According to HSE06, ScGaO3 (C2/c, no. 15) has a calculated maximum bandgap in the neighbourhood of the Fermi energy of 5.296 eV and a calculated E_gap (HOMO-LUMO) of 5.296 eV.
According to PBEsol, a neutral palladium monovacancy (site 2 of 5) in ScPd14Zn (P4/mmm, no. 123) (cell size N_atoms = 32) has a density of states N(E) averaged over approximately EF ± 0.4 eV of 1.080 states/eV per atom.
At the r2SCAN level, a neutral Se vacancy (3-fold site) in a sheet of ScSe2 (36-atom cell) shows an ionization potential (IP) of 6.14 eV.
According to SevenNet-0 (machine-learned potential), DyBiV2O8 (I-4m2, no. 119) has a bulk modulus B0 of 122 GPa.
According to r2SCAN, the (11-20) surface of RbNaTeBr6 (P312, no. 149) (14.7 Å thick film) has an ionization potential (IP) of 6.31 eV.
According to HSE06, a neutral Te vacancy in Cd2HgSe2Te (Cm) (36-atom cell) has a calculated maximum bandgap in the neighbourhood of the Fermi energy of 1.291 eV and a calculated E_gap (HOMO-LUMO) of 1.291 eV.
At the HSE06 level, barium at the potassium position in RbKMg2H6 (P4/mmm, no. 123) (sublattice concentration 1/4) (remark: doubtful: it includes the strain energy of another functional's geometry) shows a ΔE_sub of -0.04 eV.
According to r2SCAN, a neutral Co vacancy (next to 10 Co and 2 Ni) in Co5Ni (P-62m) (36-atom cell) has a density of states N(E) averaged over approximately EF ± 0.4 eV of 0.815 states/eV per atom, a DOS spin polarization near EF of -66.83 %, a M_tot per cell of 53.78 μ_B and a highest spin moment of any atom of 1.836 μ_B.
At the WC level, CoAl3 (Cmcm, no. 63) shows a density of states N(E) averaged over approximately EF ± 0.4 eV of 0.312 states/eV per atom.
According to optPBE-vdW, the (10-11) surface of Ti2Se3 (R-3c, no. 167) (7.8 Å thick film) has an electron affinity (EA) of 4.81 eV.
At the rev-vdW-DF2 level, barium at the rubidium position in Rb2TeO2F4 (I4/m, no. 87) (sublattice concentration 1/8) (remark: doubtful: it includes the strain energy of another functional's geometry) shows a ΔE_sub of -2.56 eV.
At the HISS level, the (110) surface of half-Heusler HfRuSb (17.7 Å thick film) shows a calculated E_gap of 0.00 eV.
At the r2SCAN level, a (010)-oriented film of Cd2HgTe3 (t_film ≈ 14 Å, surface ∥ parent {110}_cubic) shows a calculated minimum direct energy gap of 1.136 eV.
At the HSE06 level, the (100) surface of InAlS2 (C2, no. 5) (5.0 Å thick film) (remark: doubtful: it includes the strain energy of another functional's geometry) shows a surface energy of 0.08 J m⁻².
According to PBEsol, the (101) surface of ZnAl2Se4 (I-42m) (4.9 Å film) has a calculated E_gap of 1.34 eV. In experiments on ZnAl2Se4 (I-4), the band gap is 3.52 eV (at 13 K, by optical spectroscopy, on a single crystal).
According to PBEsol, a neutral carbon interstitial defect in Hf5Ge3N (P6_3/mcm, no. 193) (cell size N_atoms = 36) has a density of states N(E) averaged over approximately EF ± 0.4 eV of 0.375 states/eV per atom.
At the r2SCAN level, the (101) surface of LaRu2P2 (I4/mmm, no. 139) (11.3 Å thick film) (remark: doubtful: it includes the strain energy of another functional's geometry) shows a surface energy of 1.57 J m⁻².
At the HSE06 level, a neutral antimony monovacancy (site 1 of 5) in Ga6PSb5 (Pm, no. 6) (cell size N_atoms = 24) shows a density of states N(E) averaged over approximately EF ± 0.4 eV of 0.218 states/eV per atom.
According to r2SCAN+rVV10, bismuth at the tin position in suredaite (PbSnS3) (sublattice concentration 1/8) has a ΔE_sub of 1.42 eV.
At the MACE-MPA-0 (machine-learned potential) level, La3ZnIn2 (P-3m1, no. 164) shows an arithmetic mean of the Voigt and Reuss shear moduli of 18.36 GPa, a Young's modulus (Voigt–Reuss–Hill average) of 48.72 GPa, an elastic modulus C11 of 79.02 GPa, an elastic modulus C12 of 34.85 GPa, an elastic modulus C13 of 26.45 GPa and an elastic modulus C33 of 88.64 GPa.
At the HSE06 level, the (100) surface of ScSeS (P-1, no. 2) (11.2 Å thick film) shows a calculated E_gap of 1.58 eV.
According to r2SCAN, a neutral hydrogen interstitial defect in Sc3Ru2Ni (P4/mmm, no. 123) (cell size N_atoms = 24) has a maximum host-atom displacement of 0.103 angstrom.
According to rVV10, NaLiReI6 (P312, no. 149) (remark: not the ground state; doubtful) has a direction-averaged hole mass mh (harmonic mean) of 1.225 m0.
According to HISS, the (001) surface of MgSnGe2O6 (C2/c, no. 15) (8.0 Å thick film) has a calculated minimum direct energy gap of 4.141 eV.